Computed values

1. ScInAlGaO6 [R3]: GGA-PBEsol formation energy -2.54 eV/atom
2. Cd6S5Se [Cm]: SCAN (remark: doubtful: it includes the strain energy of another functional's geometry) formation energy -0.76 eV/atom
3. orthorhombic PtSi [Pnma]: GGA-PBE formation energy -0.67 eV/atom [experiment: formation enthalpy = -120 kJ/mol (298.15 K)]
4. Ba2Bi2O2Se3 [C2/m]: GGA-PBEsol formation energy -1.54 eV/atom